Computed values

Compound; Symmetry; System; Method; Result; measured
Cd8SSeTe6; Pmm2; -1% biaxial strain in the (100) plane; DFT (PBE); "cell parameter a 4.611 Å; b 18.12 Å; lattice parameter c 6.372 Å; ρ_calc 5.539 g/cm3; average distance from each atom to its closest neighbor 2.731 Å; minimum first-shell distance around Se 2.683 Å"; -
NbTi3O8; C2/m; +1.2% biaxial strain in the (001) plane; DFT (PBE); calculated band gap 0.00 eV; -
TiVCo₂; Pmm2; -; DFT (PBE); average volume per atom 12.4 Å³/atom; -
aluminium selenide; R3; (0001)-plane biaxial strain: +1.5%; r2SCAN meta-GGA; average volume per atom 25.6 Å³/atom; unstrained Al2Se3 (Cc): volume = 24.63 Å³/atom (diffraction)